DFT results

crystal	symmetry	system	measured	method	remark	result
Ir2PdSi2	P4/mbm	Vac_Si⁰, cell size N_atoms = 40	-	r²SCAN	-	average outward displacement of the defect's nearest neighbors -0.011 Å; maximum displacement of a host atom from its unrelaxed position 0.149 Å
AgAuTa2S6	C2/m	-	-	MACE-MPA-0 (machine-learned potential)	-	ΔH_f -0.58 eV/atom
InSb5Te9	P1	Vac_Te⁰ (site 3 of 9), pure-element reservoirs, 30-atom supercell	-	HSE06+D3(BJ)	doubtful: it includes the strain energy of another functional's geometry	formation energy 2.41 eV
Mg3Sc4Ru	P4/mmm	-	-	BEEF-vdW	-	average DOS within approximately ±0.2 eV of the Fermi level 0.781 states/eV per atom
stannite Cu2ZnGeS4	I-42m	Nb_Ge, site fraction 1/5	undoped Cu2ZnGeS4 (stannite, I-42m): band gap = 2.25 eV (300 K, direct)	GGA-PBEsol	doubtful	computed largest E_g near the Fermi energy 0.552 eV
Sn2Nb2O7	C2/m	Ga_Sn, x_Ga = 25%	undoped Sn2Nb2O7 (pyrochlore, cubic, Fd-3m): band gap = 2.22 eV (powder, UV-vis diffuse reflectance)	GW (G0W0@HSE06)	-	computed largest E_g near the Fermi energy 2.032 eV; computed electronic gap between occupied and empty levels 2.032 eV
MoCo2Ni	I-4m2	(1 0 0) surface plane, 3.5 Å thick film	-	PET-OMat-S (machine-learned potential)	-	surface formation energy 2.60 J m⁻²
Sr2Cu4Ga3Sn	P-4m2	neutral Cu vacancy (site 3 of 3), 30-atom cell, from the pure elements	-	SOGGA	doubtful: it includes the strain energy of another functional's geometry	formation energy 0.59 eV
PuRh2Si2	I4/mmm	-	-	r²SCAN	not the ground state	average DOS within approximately ±0.4 eV of the Fermi level 0.824 states/eV per atom; spin polarization near the Fermi level 51.07 %; maximum local spin moment 4.944 Bohr magnetons
La2Pt4InSi3	P-4m2	Vac_Pt⁰ (site 2 of 3), cell size N_atoms = 30	-	r²SCAN	-	average DOS within approximately ±0.4 eV of the Fermi level 0.465 states/eV per atom
Ti3Si	Cmcm	-	-	r2SCAN+rVV10	doubtful: the cell's symmetry or starting geometry may have kept it from a lower structure	average DOS within approximately ±0.4 eV of the Fermi level 0.906 states/eV per atom
BaPdSeS	P2_1/m	-	-	optPBE-vdW	-	V/N 27.5 Å3/atom